Calculated properties

| Formula | Symmetry | Case | Method | Remark | Result | experiment |
|---|---|---|---|---|---|---|
| 1T-cobalt ditelluride | - | two-dimensional (2D) nanosheet, 3-layer slab | DFT-PBE | - | theoretical electronic band gap 0.00 eV | bulk CoTe2 (Pnnm): band gap 0 eV (a metal, no gap) |
| Zn2GaAl3O8 | R-3m | fluorine-for-oxygen substitution (next to 2 Al, 1 Ga and 1 Zn), site fraction 1/16 | DFT-PBE | doubtful: it includes the strain energy of another functional's geometry | substitution energy E_sub 1.67 eV | - |
| bismuth antimonide | - | slab cut parallel to the (11-20) plane, ~9 Å thick, outermost Sb replaced by As | HSE06@PBE | doubtful: the step to a band edge, which was taken from another method's bands, may not hold here | conduction band minimum below the vacuum level 4.26 eV | - |
| rock-salt lead monoselenide(001) | Fm-3m | 15.5 Å thick | WC | - | conduction band minimum below the vacuum level 3.95 eV | PbSe (Fm-3m): electron affinity 4.2 eV |
| W3AlC2 | P63/mmc | chromium-for-tungsten substitution (3-fold site), Cr doping level: 5.56% | DFT-PBEsol | - | a-axis lattice constant 3.027 Å; cell parameter along the c axis 18.51 Å; average of the 3 shortest interatomic distances from the doping site 1.957 Å; ΔV_atom/V_atom -0.673 % | - |
| Co4HfZrSi3Ge | Amm2 | - | MACE-MPA-0 (machine-learned potential) | - | transverse elastic wave velocity in the polycrystal 3.381 km/s; θD from the mean sound velocity 468.1 K | - |
| NaPd3 | I4/mmm | - | DFT-PBEsol | - | a-axis lattice constant 3.935 Å; cell parameter along the c axis 7.922 Å | - |
| CoNiSi4 | P4/mmm | Ga substituting for Co, 1 in 4 | AM05 | doubtful: it includes the strain energy of another functional's geometry | substitution energy E_sub 3.89 eV | - |
| Sc2In3Al3N8 | Cmm2 | - | DFT-PBE | - | a-axis lattice constant 6.744 Å; lattice parameter b 6.758 Å; cell parameter along the c axis 9.469 Å | - |
| HfSnSi2O8 | Cmm2 | neutral hydrogen interstitial, 24-atom supercell | DFT-PBE | - | largest displacement magnitude among host-lattice atoms 0.262 Å | - |
| hcp elemental ruthenium(0001) | - | 8.5 Å thick | DFT-PBE | - | γ_surf 2.66 J/m^2 | - |
| MgHg2STe2 | P3m1 | gallium-for-magnesium substitution, site fraction 1/4 | DFT (LDA) | doubtful: it includes the strain energy of another functional's geometry | substitution energy E_sub 1.20 eV | - |
| InGaZnO4 | R3m | (11-20) surface, 6.6 Å film | MACE-MPA-0 (machine-learned potential) | - | γ_surf 0.98 J/m^2 | - |
| ordered Al0.25Ga0.75Sb | P-43m | - | DFT-PBEsol | doubtful | largest normal-mode wavenumber at the simulation cell's Brillouin-zone center 313.7 cm⁻¹ | - |
| Hf2P2S(11-20) | P-3m1 | 7.5 Å thick | DFT-PBEsol | - | E_vac − EF 4.30 eV | - |
| rutile GeO2 | P42/mnm | (001) surface, 4.3 Å film | revTPSS | - | conduction band minimum below the vacuum level 6.15 eV | - |